Within r²SCAN, NbTaV in Imma, orthorhombic is found to have an electronic density of states near the Fermi level (within about 0.4 eV) of 1.182 states/eV per atom, a largest normal-mode wavenumber at the simulation cell's Brillouin-zone center of 329.6 cm-1 and a mixing enthalpy with respect to Fd-3m NbV<sub>2</sub> and Fd-3m NbTa<sub>2</sub> of 8.714 meV per atom. Ti2TaW5 in C2/m (+4.5% biaxial strain in the (001) plane) was studied in PET-OMAD-S (machine-learned potential), where its strain energy per atom equals 53.03 meV per atom and its average in-plane normal stress (+ tensile, − compressive) equals 12.05 GPa. Within RPA@r2SCAN, Zr2CoSi2 in Immm is found to have a formation energy of -0.84 eV/atom. LaNi<sub>4</sub>Zn in Cmmm, orthorhombic was studied in PBEsol, where its bulk modulus B equals 139 GPa. Within PBEsol, Na<sub>2</sub>ZnSiS<sub>2</sub>Se<sub>2</sub> in Fmm2, orthorhombic is found to have a m<sub>e</sub>* of 0.22 m0. Within r²SCAN, Mo<sub>3</sub>WO<sub>12</sub> in Cm, monoclinic is found to have a volume of 14.1 Å³/atom. perovskite RbVF<sub>3</sub> was studied in HSE06, where its max. atomic spin moment m<sub>s</sub> equals 2.455 μB. Hf<sub>6</sub>NiGe<sub>2</sub> in P-62m, hexagonal (+1% [0001] uniaxial strain, lateral dimensions fixed) was studied in r²SCAN (remark: without LO-TO splitting), where its ω<sub>max</sub>(Γ) equals 221 cm-1. eta-AuSn4 in Ccce (+3% uniaxial strain along [100]) was studied in LDA, where its electronic density of states near the Fermi level (within about 0.2 eV) equals 0.482 states/eV per atom. Within r²SCAN, Cd3HgZn2S6 in P3m1 is found to have a theoretical minimum direct energy gap of 1.206 eV. Within LDA, delta-Pd<sub>2</sub>Al<sub>3</sub> (at a pressure of 3 GPa) is found to have an electronic density of states near the Fermi level (within about 0.2 eV) of 0.223 states/eV per atom. Within r²SCAN, rhombohedral molybdenum diboride is found to have a softest optical mode frequency at q = 0 (negative if unstable) of 192.3 cm-1. Within r²SCAN, La<sub>2</sub>Au in P-3m1, trigonal (same cell size and shape as La<sub>2</sub>Ir) is found to have an electronic density of states near the Fermi level (within about 0.2 eV) of 1.475 states/eV per atom, a Drude ħω_p (rms average over x, y and z) of 3.379 eV, a c-axis Drude plasma frequency of 3.317 eV, an in-plane ρ<sub>0</sub> × λ (⊥ c) of 14.62 10⁻¹⁶ Ω m² and a c-axis resistivity–mean free path product of 14.72 10⁻¹⁶ Ω m². TiGe in P2<sub>1</sub>3, cubic was studied in HSE06 (remark: without LO-TO splitting), where its ω<sub>max</sub>(Γ) equals 305 cm-1. Within GFN1-xTB (tight binding), 2H-tungsten diselenide (uniaxially strained by +1.5% along [11-20]) is found to have a volume of 19.1 Å³/atom. Experiment gives unstrained WSe2 (P63/mmc) a volume of 20.15 Å³/atom (diffraction). Ta<sub>10</sub>MoW in C2/m, monoclinic (-0.75% (001) biaxial strain) was studied in LDA, where its electronic density of states near the Fermi level (within about 0.4 eV) equals 1.113 states/eV per atom. Within HSE06, ZrSnS<sub>2</sub>Se<sub>2</sub> in P-3m1, trigonal (remark: doubtful: it includes the strain energy of another functional's geometry) is found to have a formation energy of -0.98 eV/atom. Within r²SCAN, Sr<sub>2</sub>RuN<sub>2</sub> in I4/mmm, tetragonal is found to have a density of 5.241 g/cm^3, a mean nearest-neighbor separation of 2.170 angstrom, an a of 3.909 angstrom, a unit cell dimension c of 12.62 angstrom and an average Sr-site bond length (5 nearest neighbors) of 2.751 angstrom. Within r²SCAN, Ba<sub>4</sub>N<sub>2</sub>HI in R-3m, rhombohedral (uniaxially strained by +2.25% along [0001]) is found to have a softest optical mode frequency at q = 0 (negative if unstable) of 22.71 cm-1, a mean electronic dielectric constant ε<sub>∞</sub> of 5.601 and a n<sub>avg</sub> (long-wavelength limit, mean over directions) of 2.367. Ga<sub>2</sub>Al<sub>2</sub>As<sub>3</sub>Sb in Fmm2, orthorhombic was studied in r2SCAN0, where its theoretical minimum direct energy gap equals 2.300 eV. Within r²SCAN, TaNiGa in P-62m is found to have an a of 6.293 angstrom, a unit cell dimension c of 3.687 angstrom, a density of 12.19 g/cm^3 and a mean nearest-neighbor separation of 2.465 angstrom. Within HSE06, CaAu<sub>5</sub>Zn in I-4m2, tetragonal (same cell size and shape as SrAu<sub>5</sub>Zn) is found to have a theoretical band gap of 0.00 eV. Within PBEsol, SrCaGe<sub>2</sub>TeS<sub>3</sub> in Pm, monoclinic is found to have a shear modulus (VRH average) of 20.24 GPa, a Young's modulus E in the Hill approximation of 51.23 GPa, a Poisson's ratio (Voigt–Reuss–Hill average) of 0.265, a longitudinal wave velocity of the polycrystalline aggregate of 3.901 km/s and a shear sound speed (polycrystalline) of 2.205 km/s. WAlO4 in Cmmm (+1% biaxial strain in the (001) plane) was studied in r2SCAN-L, where its theoretical band gap equals 0.00 eV. Within r2SCAN+D3(BJ), Ag<sub>5</sub>Sn in R32, rhombohedral is found to have a theoretical band gap of 0.00 eV. Within PBEsol+D3, CO2 in P42/mnm (at 4 GPa) is found to have a volume of 11.1 Å³/atom. In experiments on CO2 (Pa-3) at ambient pressure, the volume is 14.82 Å³/atom (150 K, diffraction). paramontroseite vanadium dioxide (+2% biaxial strain in (001), no Poisson relaxation) was studied in LDA, where its electronic density of states near the Fermi level (within about 0.4 eV) equals 0.591 states/eV per atom, its spin polarization near the Fermi level equals 89.71 % and its max. atomic spin moment m<sub>s</sub> equals 1.140 μB. YScO<sub>3</sub> (yttrium scandate) in R3c, rhombohedral was studied in CAM-B3LYP, where its theoretical band gap equals 9.50 eV. Experimentally, YScO3 (amorphous) has a band gap of 6.0 eV (film). Within BEEF-vdW, VAu<sub>4</sub> in C2/m, monoclinic is found to have a magnetization M of 0.00 μB per atom. As measured, VAu4 (I4/m) has a saturation moment per atom of 0.2 μB (0 K, approximate value, ordered alloy). Within rVV10, AgNCO in P2<sub>1</sub>/m, monoclinic (remark: without LO-TO splitting) is found to have an ω<sub>max</sub>(Γ) of 2193 cm-1. In experiments on it, the highest zone-centre phonon is 2152 cm⁻¹ (powder, FT-IR absorption). W<sub>3</sub>Mo in P4/nmm, tetragonal (same cell size and shape as Ta<sub>3</sub>Mo) was studied in SCAN+rVV10 (remark: doubtful), where its electronic density of states near the Fermi level (within about 0.2 eV) equals 0.463 states/eV per atom. K<sub>4</sub>Be<sub>4</sub>AsP<sub>3</sub> in Imm2, orthorhombic was studied in SOGGA11 (remark: without LO-TO splitting), where its ω<sub>max</sub>(Γ) equals 601 cm-1.